Task: estimate the r²SCAN result for Ni2InBi(100) surface in #31 (8.1 Å thick film).
Answer: density of states within about 0.2 eV of the Fermi energy 0.603 states/eV per atom

Task: estimate the PBE result for epsilon-FeSi-type nickel monosilicide(001) surface (4.5 Å thick film).
Answer: density of states within about 0.2 eV of the Fermi energy 0.418 states/eV per atom

Task: estimate the PBE result for a (11-20) slab of vanadium diboride (thickness ≈ 8 Å, Cr substituted for the outermost V).
Answer: density of states within about 0.2 eV of the Fermi energy 0.498 states/eV per atom, DOS spin polarization near EF 46.91 % and max. atomic spin moment ms 1.241 Bohr magnetons

Task: estimate the rev-vdW-DF2 result for an ultrathin sheet of ZnGeSb2 in #115 (thickness of 3 layers).
Answer: electron work function 4.58 eV

Q: What does PBE+D3(BJ) give for antiperovskite Sr3PbO in Pm-3m?
A: The bulk elastic modulus is 47 GPa.

Task: estimate the PBEsol result for a Si-for-Ga substitution (Si_Ga) (site 1 of 2) in Ga2InP3 in #156 (1 out of 8).
Answer: substitutional energy 1.18 eV

Task: estimate the PBEsol result for GaAl2(100) surface in #12 (14.1 Å thick film) (remark: doubtful).
Answer: density of states within about 0.2 eV of the Fermi energy 0.368 states/eV per atom

Task: estimate the PBE result for a neutral Fe vacancy defect (Vac_Fe) (next to 4 Fe, 4 Pt and 4 Ta) in ScTaFe3Pt3 in #115 (in-plane strain: -1% biaxial, plane: (001), cell size: 32 atoms, μi = μi(pure element)).
Answer: energy of formation 1.62 eV

Q: What does r²SCAN+D4 give for NaH3SeO5 in #9 (remark: doubtful)?
A: The mh* (harmonic average over directions) is 6.061 m₀.

Task: estimate the PBEsol result for W3Ag(010) surface in #65 (4.4 Å thick film).
Answer: average nearest-neighbor distance 2.599 Å, geometric slab thickness excluding atomic radii 2.474 Å and minimum nearest-neighbour distance 2.465 Å

Task: estimate the PBEsol result for La substituting for Y in YNbO4 in P21 (1 in 4).
Answer: substitutional energy 0.64 eV

Task: estimate the PBEsol result for the (110) surface of YVO4 in I41/amd (10.0 Å film).
Answer: surface energy σ 0.81 J m⁻²

Task: estimate the PBEsol result for KSbS2(001) surface in #15 (5.8 Å thick film).
Answer: electron affinity 3.58 eV

Task: estimate the EAM (force field) result for the (111) surface of CuAl3 in Pm-3m (11.2 Å film).
Answer: surface energy σ 1.09 J m⁻²

Q: What does LDA give for the (11-20) surface of Al2PAs in R3m (7.9 Å film)?
A: The electron affinity is 4.48 eV.

Task: estimate the LAK result for a Sn-for-Sb substitution (Sn_Sb) in Ga3SbS4 in #139 (1 out of 4) (remark: doubtful: it includes the strain energy of another functional's geometry).
Answer: substitutional energy -0.65 eV

As measured, In0.5Ga0.5N (alloy, wurtzite, P63mc) has a band gap of 1.75 eV (film, 295 K, optical absorption).
Task: estimate the HSE06@PBE result for the (010) surface of InGaN2 in Pmc21 (11.8 Å film).
Answer: computed electronic band gap 1.28 eV

Task: estimate the PBE result for PtPdGeSi(100) surface in #31 (7.2 Å thick film).
Answer: electron work function 4.65 eV

Q: What does r²SCAN+D3(BJ) give for a neutral In vacancy defect (Vac_In) (next to 4 P) in In2Ga2P3As in #160 (32-atom host supercell) (remark: doubtful: the moment doesn't fit the electron count, so bands are partly filled on this k-mesh)?
A: The net spin magnetic moment per cell is 0.734 Bohr magnetons and the max. atomic spin moment ms is 0.161 Bohr magnetons.

Task: estimate the r²SCAN result for Pd2GeSi(010) surface in #26 (12.5 Å thick film).
Answer: electron work function 4.33 eV

Task: estimate the LDA result for an ultrathin sheet of chromium(II) iodide in #36 (thickness of 4 layers) (remark: doubtful).
Answer: electron work function 4.25 eV

Q: What does HSE06 give for Ba2Sr2HfZr3O12 in #2 (remark: doubtful: it includes the strain energy of another functional's geometry)?
A: The alloy formation enthalpy from the Cmcm parent compounds BaSrHf2O6 and BaSrZr2O6 is 0.231 meV per atom.

Task: estimate the rVV10 result for an ultrathin sheet of Mo2Te3S in #8 (thickness of 2 layers).
Answer: cleaving energy 0.47 J m⁻²

Task: estimate the PBEsol result for Pd4Si3Ge in #6.
Answer: density of states within about 0.4 eV of the Fermi energy 0.267 states/eV per atom and alloy formation enthalpy from the Pnma parent compounds PdSi and PdGe 4.699 meV per atom